[DFT-r2SCAN] tetragonal MgZnCdSnSe4 in I-4: volume = 28.6 Å3/atom
[N12] HfNiCuAl in Imm2: near-Fermi-level density of states (DOS, window half-width ≈ 0.4 eV) = 0.432 states/eV per atom
[MACE-MPA-0 (machine-learned potential)] monoclinic Sr2P2O2S3 in C2/m: formation energy per atom = -1.52 eV per atom
[r²SCAN+D3(BJ)] Mg2Ga2Se5 in P-3m1: formation energy per atom = -1.05 eV per atom
[DFT-HSE06] orthorhombic Ta2NbSi in Ama2, biaxial ε_∥ = +1%, (010) plane: volume = 16.7 Å3/atom
[r²SCANh] triclinic AgCdVSO3 in P1, lattice fixed to that of AgZnVSO3: calculated band gap E_g = 2.50 eV
[DFT-r2SCAN] Cu5AuAs2 in I4/mmm (remark: doubtful): average electronic part of the relative permittivity = 8.172, static refractive index n(0) averaged over directions = 2.859
[DFT (LDA)] cubic Li3Te in Pm-3m, lattice fixed to that of Ag3Te (remark: doubtful): mean magnitude of the group velocity on the Fermi surface = 7.250 10⁵ m/s
[DFT-r2SCAN] orthorhombic Nb3Mo3RuRh in Pmm2: density = 9.945 g/cm³, mean distance to the closest neighbouring atom = 2.591 Å, lattice constant a = 5.040 Å, unit cell dimension b = 5.058 Å, c = 5.047 Å, average distance from the Rh site to its 12 nearest neighbors = 2.824 Å
[DFT (LDA)] orthorhombic TaNb2Mn3Co3Ga3 in Imm2: calculated band gap E_g = 0.00 eV
[PET-OMAD-S (machine-learned potential)] tetragonal lithium orthoniobate in I4/mmm: volume = 8.9 Å3/atom [experiment: Li3NbO4 (C2/m): volume = 9.39 Å³/atom (20 K, diffraction)]
[DFT-PBEsol] orthorhombic Sc2AlN3 in Immm: volume = 10.3 Å3/atom
[rMS-RPBEl] CuSiSO2 in Pmc21, at 4 GPa (remark: doubtful: the k-mesh, or the interpolation on it, may be too coarse): magnetic moment = 0.08 μ_B/atom
[DFT-HSE06] monoclinic Ba2AuIn3 in Cm: near-Fermi-level density of states (DOS, window half-width ≈ 0.2 eV) = 0.578 states/eV per atom
[r²SCAN+D3(BJ)] trigonal mercury(II) oxide in P3221, biaxial ε_∥ = +4.5%, (11-20) plane (remark: doubtful): mean distance to the closest neighbouring atom = 2.027 Å, smallest first-neighbour distance of mercury = 2.026 Å, longest Hg bond length in the first coordination shell = 2.030 Å
[DFT-r2SCAN] tetragonal Sr2Ca2SbBiO in I4mm, -2% strain applied along the [001] axis (remark: doubtful): static dielectric constant = 17.5